DFT results

Task: estimate the DFT-PBE result for orthorhombic ordered Hf<sub>0.5</sub>Ti<sub>0.5</sub>Si<sub>2</sub> (space group Amm2) (-0.5% uniaxial strain along [001]).
Answer: average volume per atom 15.4 Å³/atom

Q: What does DFT (LDA) give for rhombohedral C1 Pb1 Si1 Sn1 (space group R3m) (+2.25% shear strain between [1-100] and [0001])?
A: The mean density of states in a window of roughly ±0.2 eV centred on E<sub>F</sub> is 0.317 states/eV per atom, the Fermi velocity averaged over the Fermi surface is 9.067 10⁵ m/s, the E<sub>strained</sub> − E<sub>unstrained</sub> is -0.099 meV/atom and the shearing stress is -0.056 GPa.

Task: estimate the SevenNet-0 (machine-learned potential) result for a 2D form of Bi1 Sb1 Se3 (+1.2% biaxial strain in its plane).
Answer: E<sub>strained</sub> − E<sub>unstrained</sub> 1.565 meV/atom and mean normal membrane stress (tension positive) 0.681 N/m

Q: What does rigid-ion Morse (force field) give for monoclinic Ba4 O8 Sn1 Zr1 (space group C2/m) (remark: without LO-TO splitting)?
A: The highest-frequency Γ mode without LO–TO splitting is 886 cm⁻¹.

Q: What does PBE+D3 give for Zn3Sb2 (space group Pn-3m)?
A: The average volume per atom is 24.8 Å³/atom.

Q: What does GFN1-xTB (tight binding) give for fcc titanium (-3% biaxial strain in the (110) plane)?
A: The E<sub>strained</sub> − E<sub>unstrained</sub> is 26.58 meV/atom and the average in-plane normal stress (+ tensile, − compressive) is -7.937 GPa.

Task: estimate the vdW-DF-cx result for rhombohedral Li2 O6 Sb1 Ta1 (space group R3).
Answer: frequency of the lowest Γ-point optical mode (negative values denote imaginary frequencies) 182.7 cm⁻¹

Task: estimate the PET-OMat-S (machine-learned potential) result for Ru5Cu2Al7 (space group P4/mmm) (+2.4% biaxial strain in the (001) plane).
Answer: average volume per atom 13.9 Å³/atom

Task: estimate the DFT-PBE result for Sr2BiAsO6 (space group I4/m) (-4.5% biaxial strain in the (001) plane).
Answer: cell length a 5.532 angstrom, unit cell dimension c 8.700 angstrom, ρ 6.924 g/cc, mean nearest-neighbor separation 2.048 angstrom, minimum first-shell coordination distance d<sub>min</sub> of O 1.824 angstrom and longest center-to-vertex distance in the O coordination polyhedron 1.968 angstrom

Task: estimate the DFT-PBE result for MgCd3Zn4O8 (space group P3m1) (remark: doubtful: the gap is so narrow that the bands may be crossed or inverted).
Answer: computed lowest direct band-gap energy E<sub>dir</sub> 0.029 eV

Task: estimate the DFT-PBEsol result for tetragonal Hf1 O8 Si2 Sn1 (space group I-4m2) (-1% biaxial strain in the (110) plane).
Answer: computed bandgap energy 2.97 eV

Q: What does AM05 give for rhombohedral La1 Ni3 (space group R-3m) (+1% biaxial strain in the (0001) plane) (remark: doubtful)?
A: The mean density of states in a window of roughly ±0.4 eV centred on E<sub>F</sub> is 0.839 states/eV per atom.

Q: What does DFT-PBE give for monoclinic ordered Sn<sub>0.25</sub>Ge<sub>0.125</sub>Si<sub>0.625</sub> (space group Cm)?
A: The cell length a is 8.157 angstrom, the b is 8.214 angstrom, the unit cell dimension c is 5.803 angstrom, the ρ is 3.848 g/cc, the mean nearest-neighbor separation is 2.465 angstrom and the β (conventional cell) is 90.20 deg.

Q: What does SevenNet-0+D3(BJ) (machine-learned potential) give for tetragonal ordered Cd<sub>0.5</sub>Hg<sub>0.5</sub>Te (space group P-4m2) (+2% biaxial strain in the (100) plane)?
A: The frequency of the lowest Γ-point optical mode (negative values denote imaginary frequencies) is 21.14 cm⁻¹.

When unstrained CaTiO3 (I4/mcm) is measured, the volume is 11.76 Å³/atom (298 K, diffraction).
Task: estimate the rigid-ion Morse (force field) result for tetragonal CaTiO3 (space group I4/mcm) (+2% biaxial strain in the (001) plane).
Answer: average volume per atom 11.6 Å³/atom

Task: estimate the DFT-PBEsol result for rhombohedral ordered BaS<sub>0.5</sub>Te<sub>0.5</sub> (space group R-3m).
Answer: average volume per atom 36.4 Å³/atom

Q: What does DFT-PBEsol give for orthorhombic Ge1 O8 Si2 Sn1 (space group Imm2) (+2% biaxial strain in the (010) plane)?
A: The directional harmonic mean hole mass ⟨1/m<sub>h</sub>*⟩⁻¹ is 1.286 m₀, the E<sub>strained</sub> − E<sub>unstrained</sub> is 15.40 meV/atom and the average in-plane normal stress (+ tensile, − compressive) is 12.67 GPa.

Q: What does DFT-PBE give for orthorhombic Li1 Na2 S3 (space group Amm2)?
A: The average electron effective mass is 0.34 m₀.

Task: estimate the DFT-PBE result for tetragonal ordered Hf<sub>0.5</sub>Zr<sub>0.5</sub>Se<sub>2</sub> (space group P-4m2).
Answer: ρ 6.735 g/cc, mean nearest-neighbor separation 2.686 angstrom, cell length a 4.629 angstrom, unit cell dimension c 6.737 angstrom and average of the 2 shortest interatomic distances from the Se site 2.686 angstrom

Q: What does MACE-MPA-0 (machine-learned potential) give for PrAu2Cd (space group Fm-3m) (+1.5% biaxial strain in the (001) plane) (remark: not the ground state)?
A: The E<sub>strained</sub> − E<sub>unstrained</sub> is 2.080 meV/atom and the average in-plane normal stress (+ tensile, − compressive) is 0.973 GPa.

Task: estimate the SevenNet-0 (machine-learned potential) result for tetragonal Sr1 Te2 (space group I4/mcm).
Answer: average volume per atom 35.6 Å³/atom

Q: What does DFT-PBEsol give for rhombohedral Al2 O6 Sc1 Y1 (space group R32) (at 4.5 GPa)?
A: The average volume per atom is 9.5 Å³/atom.

Q: What does DFT-HSE06 give for trigonal Cd1 Pb1 Te2 (space group P3m1)?
A: The computed bandgap energy is 1.14 eV.

Task: estimate the DFT-PBE result for tetragonal ordered Zr<sub>0.25</sub>Ti<sub>0.75</sub>O<sub>2</sub> (space group P-4m2) (-2.4% biaxial strain in the (001) plane).
Answer: E<sub>strained</sub> − E<sub>unstrained</sub> 11.77 meV/atom and average in-plane normal stress (+ tensile, − compressive) -6.123 GPa